Computed values

1. LuHfNbO6 (P-31c, trigonal): PBEsol volume 13 Å³ per atom
2. Co2NiSi3P6 (C2, monoclinic), (010)-plane biaxial strain: -1.2%: SevenNet-0 (machine-learned potential) (remark: doubtful: it relaxed to a cell whose proportions differ from the given one's by over 8%) volume 16 Å³ per atom
3. ordered In0.5Sc0.5BN2 (I-42m, tetragonal): revTPSS volume 10 Å³ per atom
4. In3Se2S2 (C2/m, monoclinic), (001)-plane biaxial strain: -3%: r2SCAN volume 23 Å³ per atom
5. ordered Ba0.5Ca0.5AuAs0.5P0.5 (C2/m, monoclinic): HSE06 volume 24 Å³ per atom
6. vaterite calcium carbonate (Ama2 model): LDA volume 11 Å³ per atom [experiment: volume 12.51 Å³/atom (293 K, diffraction)]
7. WMoCoAl (F-43m, cubic): r2SCAN volume 14 Å³ per atom
8. BaBe2P2 (I4/mmm): MACE-MPA-0 (machine-learned potential) volume 19 Å³ per atom
9. L12 FePd3 (Pm-3m, cubic): LDA volume 14 Å³ per atom
10. NaGeAs (P6_3mc, hexagonal): r2SCAN volume 23 Å³ per atom
11. PtRuCuAl (P4_2/mmc, tetragonal): r2SCAN (remark: doubtful) volume 13 Å³ per atom
12. MgCd3Hg2S6 (P3m1, trigonal): r2SCAN volume 25 Å³ per atom
13. ordered GaMo0.5W0.5O4F (P-4m2, tetragonal), -0.8% axial strain in the [100] direction: HSE06 volume 13 Å³ per atom
14. In3PSb2 (P3m1): HISS+SOC volume 31 Å³ per atom
15. ordered Ga0.5Al0.5P0.25Sb0.5As0.25 (C2, monoclinic): LDA volume 24 Å³ per atom
16. YAlCO (R-3m): SOGGA11 volume 13 Å³ per atom